DFT results

With SCAN+rVV10, we obtain for MgNbVO2F8 (Cm) a volume of 14 Å³ per atom.

With LDA, we obtain for LiNbO3-type ZnGeO3 (R3c) an energy relative to the R-3 structure of 53.69 meV/atom.

Calculations on La2Pt2Zn (C2/m) with PBEsol yield a lattice constant a of 7.260 Å, a lattice constant b of 8.579 Å, a lattice constant c of 4.513 Å, a density of 11.06 g/cm³, a mean distance to the nearest neighbour of 2.803 Å and a mean distance from Pt to its 10 nearest neighbours of 2.958 Å.

With PBEsol, we obtain for InAl3PAsSb2 (Cm) a hole mass (harmonic mean over directions) of 0.162 m_e, a shear modulus (Hill average) of 31.49 GPa, a Young's modulus (Hill average) of 80.57 GPa, a highest zone-centre vibration of the computed cell of 386.8 cm⁻¹, an energy of mixing from In4PAsSb2 and Al4PAsSb2 in the I-42m structure of 1.670 meV/atom and a Poisson's ratio (Hill average) of 0.279.

With r2SCAN+rVV10, we obtain for GaV2C (R-3m) a density of states within about 0.2 eV of the Fermi level of 0.598 states/eV per atom and a mean Fermi velocity of 3.305 10⁵ m/s.

With PBEsol, we obtain for GaIn2AsP2 (I-4m2) a formation energy of -0.2 eV per atom.

With PBEsol, we obtain for TiFe4Pd (F-43m) (remark: doubtful; without LO-TO splitting) a highest zone-center phonon frequency of 394 cm⁻¹.

With HSE06, we obtain for KRb3I4 (Cmmm) a theoretical smallest direct gap of 4.843 eV.

Calculations on K4FrBr5 (Immm) (uniaxially strained by +1.2% along [010]) with PBEsol yield a static dielectric constant of 7.

Calculations on NiSi2 (Fm-3m) (+1.5% biaxial strain in the (110) plane) with HISS yield a volume of 13 Å³ per atom. As measured, unstrained NiSi2 (Fm-3m) has a volume of 13.17 Å³/atom (diffraction).

With r2SCAN0, we obtain for SnZnCu2Se3S (Cm) a theoretical band gap of 1.7 eV. Experimentally, Cu2ZnSn(S0.25Se0.75)4 (alloy, kesterite, I-4) has an optical gap of 1.1 eV (film, solar cell absorber, S/(S+Se) ratio by EDS, external quantum efficiency).

With PBEsol, we obtain for Al2PAsO8 (Cmmm) (strained +3.6% in shear between [001] and [100]) a theoretical smallest direct gap of 1.793 eV.

With PBEsol, we obtain for W2CGe (R3m) an elastic constant C13 of 210.6 GPa, an elastic constant C33 of 361.4 GPa, an elastic constant C44 of 73.85 GPa, a Drude plasma energy (mean over directions) of 5.925 eV, a Drude plasma energy (in the basal plane) of 6.119 eV and a Drude plasma energy (along c) of 5.515 eV.

With r2SCAN-L, we obtain for BiZr2Sb (R3m) (uniaxially strained by -2.25% along [0001]) a density of states within about 0.2 eV of the Fermi level of 0.318 states/eV per atom and a mean Fermi velocity of 2.753 10⁵ m/s.

With HLE17, we obtain for AuCs2As (Cmcm) a hole mass (harmonic mean over directions) of 1.515 m_e.

Calculations on Cd2MgSe2Te (Cmc2_1) with r2SCAN yield a lowest optical phonon at the zone centre (negative if imaginary) of 27.54 cm⁻¹, a mean lattice thermal conductivity at 300 K of 3.305 W/(m K) and a mean lattice thermal conductivity at 300 K with a single isotope of each element of 3.370 W/(m K).

With LDA, we obtain for Sb2S (P4/nmm) a density of states within about 0.2 eV of the Fermi level of 0.491 states/eV per atom.

With r2SCAN, we obtain for CdS (Pmmn) a lowest optical phonon at the zone centre (negative if imaginary) of 29.88 cm⁻¹, a mean lattice thermal conductivity at 300 K of 3.090 W/(m K) and a mean lattice thermal conductivity at 300 K with a single isotope of each element of 3.127 W/(m K). Measurements on CdS (P63mc) find a thermal conductivity of 20 W/(m K) (283 K, handbook value).

Calculations on Ga3AgSr (I4mm) with PBEsol yield a resistivity times mean free path, ρλ (in the basal plane) of 11.25 10⁻¹⁶ Ω m², a resistivity times mean free path, ρλ (along c) of 15.72 10⁻¹⁶ Ω m², a Poisson's ratio (Hill average) of 0.291, a longitudinal speed of sound in a polycrystal of 3.955 km/s, a transverse speed of sound in a polycrystal of 2.147 km/s and an elastic Debye temperature of 259.2 K.

Calculations on CuRb3I2 (Immm) (biaxially strained by +1.5% in the (001) plane, cell otherwise fixed) with PBEsol (remark: without LO-TO splitting) yield a highest zone-center phonon frequency of 76 cm⁻¹.

With SG4, we obtain for Hf4SeS (Amm2) a volume of 19 Å³ per atom.

Calculations on Zn2MgF6 (P-31m) with SevenNet-l3i5+D3(BJ) (machine-learned potential) yield a volume of 11 Å³ per atom.

Calculations on BeRbCl3 (Cmc2_1) (+2.4% strain along [001], no Poisson relaxation) with PBEsol (remark: without LO-TO splitting) yield a highest zone-center phonon frequency of 625 cm⁻¹.

With BLYP, we obtain for AlTi6Sb2 (P-62m) (remark: doubtful: it includes the strain energy of another functional's geometry) a formation energy of -0.3 eV per atom.

Calculations on Ga2Ti3 (R-3m) with PBEsol yield a density of states within about 0.2 eV of the Fermi level of 0.913 states/eV per atom, a spin polarisation near the Fermi level of -3.08 %, a shear modulus (Hill average) of 50.17 GPa, a Young's modulus (Hill average) of 133.0 GPa, an elastic constant C11 of 225.0 GPa and an elastic constant C12 of 103.9 GPa.

With r2SCAN, we obtain for BaAu2O2 (I41/amd) (remark: without LO-TO splitting) a highest zone-center phonon frequency of 538 cm⁻¹.

Calculations on NiSr2BaSi2O8 (P-3m1) with CAM-B3LYP yield a net magnetic moment of 0.1 μB per atom.

With HSE06, we obtain for InCuPd2 (P4/mmm) (with the lattice vectors of Ag2CuIn) a density of states within about 0.2 eV of the Fermi level of 0.260 states/eV per atom.

With WC, we obtain for BiLi2Rb (Pmmn) (remark: doubtful: the gap is so narrow that the bands may be inverted) a mean electron effective mass of 0.08 electron masses.

Calculations on tetragonal PbTiO3 (P4mm) (+2% uniaxial strain along [100], other dimensions held) with rev-vdW-DF2 yield a theoretical smallest direct gap of 2.727 eV.

Calculations on AgMgCl3 (P-31m) ((11-20) in-plane biaxial strain of +2.4%) with r2SCAN (remark: without LO-TO splitting) yield a highest zone-center phonon frequency of 297 cm⁻¹.

Calculations on AgZnCl3 (P-31m) with SevenNet-0 (machine-learned potential) yield a lowest optical phonon at the zone centre (negative if imaginary) of 37.25 cm⁻¹.